DFT results

Nb4VSe8 in P63/mmc, pressure: 4 GPa by GGA-PBEsol => density of states within about 0.4 eV of the Fermi energy 0.392 states/eV per atom, spin polarisation in the vicinity of the Fermi level 34.57 %, maximum local spin moment 1.410 μ_B
nitratine (NaNO3) in R-3c by rSCAN => calculated minimum vertical band gap 3.791 eV
hcp Cu in P63/mmc, +2% uniaxial strain along [11-20] by EAM (force field) => lowest zone-center optical phonon frequency (negative if imaginary) 102.5 cm^-1
ordered Ta0.5Nb0.5C in P-6m2, (0001) biaxial strain, ε = -0.8% by PET-OMat-S (machine-learned potential) => ΔE vs. the undeformed cell 2.622 meV/atom, direction-averaged in-plane stress σip (positive for tension) -4.578 GPa
GaAl5As6 in Pmm2 by GGA-PBEsol => atomic volume 23 Å³ per atom
ordered Cd0.5Zn0.5Te in P3m1 by GGA-PBEsol => enthalpy of formation -0.4 eV per atom
PtPdNi2Ge4 in Pm, -3% uniaxial strain along [001], other dimensions held by r²SCAN => density of states within about 0.2 eV of the Fermi energy 0.260 states/eV per atom
CsCuO in Cmcm by MACE-MPA-0+D3(BJ) (machine-learned potential) => enthalpy of formation -1.0 eV per atom
Hf2PtS2Se4 in P3m1 by LDA => calculated bandgap energy 0.2 eV
CeAg2Ga2 in I4/mmm by GGA-PBEsol (remark: doubtful) => density of states within about 0.2 eV of the Fermi energy 1.659 states/eV per atom, spin polarisation in the vicinity of the Fermi level 52.57 %
Cd2HgSTe2 in Imm2, +1.6% axial strain in the [001] direction by r²SCAN => longest Te–neighbour distance in the first coordination sphere 2.825 angstrom, mean transverse strain ε_trans -0.636 %
YbPd2Pb2 in I4/mmm, pressure: 3 GPa by GGA-PBEsol => density of states within about 0.2 eV of the Fermi energy 0.433 states/eV per atom
Sc3InYN5 in R3m by GGA-PBE => enthalpy of formation -1.4 eV per atom
Lu2AgTl in Fm-3m by optB88-vdW => density of states within about 0.2 eV of the Fermi energy 0.699 states/eV per atom, Fermi-surface average of vF 2.876 10⁵ m/s
In2B3N3P2 in Cm, pressure: 5 GPa by r²SCAN => atomic volume 11 Å³ per atom
wurtzite gallium arsenide by r2SCAN+rVV10 (remark: without LO-TO splitting) => maximum zone-center phonon frequency (no LO-TO splitting) 269 cm^-1; vs experiment: GaAs (P63mc): highest zone-centre phonon 267 cm⁻¹ (nanostructure, Raman scattering at room temperature)
AuAg2In3 in Amm2, -1% uniaxial strain along [100] by SevenNet-0 (machine-learned potential) => ΔE vs. the undeformed cell 0.288 meV/atom, tension-positive uniaxial stress -0.428 GPa
ordered Hf0.4Ti0.6O2 in R-3m by SevenNet-l3i5 (machine-learned potential) => enthalpy of formation -3.0 eV per atom
AuCuSn2 in P-6m2, -1% uniaxial strain along [1-100] by PET-OMat-S (machine-learned potential) => atomic volume 22 Å³ per atom
ScSbSeTe2, sheet, +2.4% biaxial strain in its plane by revPBE => calculated minimum vertical band gap 0.936 eV
Nb3CrO8 in Immm by SevenNet-l3i5 (machine-learned potential) (remark: without LO-TO splitting) => maximum zone-center phonon frequency (no LO-TO splitting) 667 cm^-1
Li2PtGa in F-43m, (110) biaxial strain, ε∥ = +3%, ε⊥ = 0 by GGA-PBEsol => mean nearest-neighbour (NN) spacing 2.626 angstrom, shortest bond length from Pt to its first coordination sphere 2.631 angstrom, longest Pt–neighbour distance in the first coordination sphere 2.682 angstrom
GaAlNAs in P3m1 by r²SCAN => length of lattice vector a 3.583 angstrom, lattice parameter c 5.948 angstrom, mass per unit volume 4.662 g/cm³, mean nearest-neighbour (NN) spacing 2.058 angstrom, shortest bond length from N to its first coordination sphere 1.876 angstrom, longest N–neighbour distance in the first coordination sphere 1.876 angstrom
B4PAsSb2 in Pm by GGA-PBE => average electron effective mass 0.31 mₑ